MnFePdNi (P4mm) (+1.12% shear strain between [100] and [001]) was studied in SevenNet-0 (machine-learned potential), where its energy relative to the unstrained cell equals 0.265 meV/atom and its shear stress equals 0.586 GPa.
ZnSnAsSb (R3m) was studied in r2SCAN+SOC (remark: doubtful), where its density of states within about 0.2 eV of the Fermi level equals 0.025 states/eV per atom.
rhombohedral Sb (R-3m) (at 0.5 GPa) was studied in GGA-PBE (remark: without LO-TO splitting), where its highest zone-center phonon frequency equals 142 cm⁻¹. Experimentally, Sb (R-3m) has a highest zone-centre phonon of 150 cm⁻¹ (at room temperature, by Raman spectroscopy, on crystalline antimony of 99.999% purity).
L10 AuCu was studied in PBE+SOC, where its density of states within about 0.2 eV of the Fermi level equals 0.293 states/eV per atom.
Within GGA-PBE, PdCuIn (P3m1) is found to have a formation energy of -0.21 eV per atom.
Within PET-OMAD-S (machine-learned potential), In2BN3 (P63mc) is found to have a volume of 12.3 Å³ per atom.
Within r²SCAN, Sn3PtS8 (R-3m) is found to have a theoretical band gap of 1.16 eV.
Within SevenNet-0+D3(BJ) (machine-learned potential), Ga4TeSeS2 (P3m1) (+1.6% biaxial strain in the (0001) plane) is found to have a volume of 24.7 Å³ per atom.
Sn4S2SeTe (Pmm2) was studied in TASK, where its theoretical band gap equals 0.66 eV.
ReWMo2O12 (Imm2) was studied in r²SCAN, where its density of states within about 0.4 eV of the Fermi level equals 0.133 states/eV per atom.
InVP2Br2 (P-6m2) was studied in LDA, where its density of states within about 0.2 eV of the Fermi level equals 0.533 states/eV per atom.
ZrTi4N5 (R-3m) (+1.6% biaxial strain in the (0001) plane, other dimensions held) was studied in LDA, where its mean distance to the nearest neighbour equals 2.134 Å, its shortest distance from Ti to its first shell of neighbours equals 2.120 Å and its longest distance from Ti to its first shell of neighbours equals 2.128 Å.
Within GGA-PBE, a sheet of As2Sb2Se3Te3 (remark: doubtful) is found to have an ionization potential of 5.15 eV.
Within PET-OMAD-S (machine-learned potential), In2Al3NAs4 (R3m) is found to have a formation energy of -0.22 eV per atom.
YZnNi4 (Cmmm) was studied in GGA-PBE (remark: without LO-TO splitting), where its highest zone-center phonon frequency equals 297 cm⁻¹.
Within GGA-PBE, NaAg2 (Fd-3m) (at 2.5 GPa) is found to have a density of states within about 0.2 eV of the Fermi level of 0.280 states/eV per atom, a shear modulus (Hill average) of 27.23 GPa, a Young's modulus (Hill average) of 70.95 GPa, an elastic constant C11 of 86.44 GPa, an elastic constant C12 of 46.81 GPa and an elastic constant C44 of 33.68 GPa.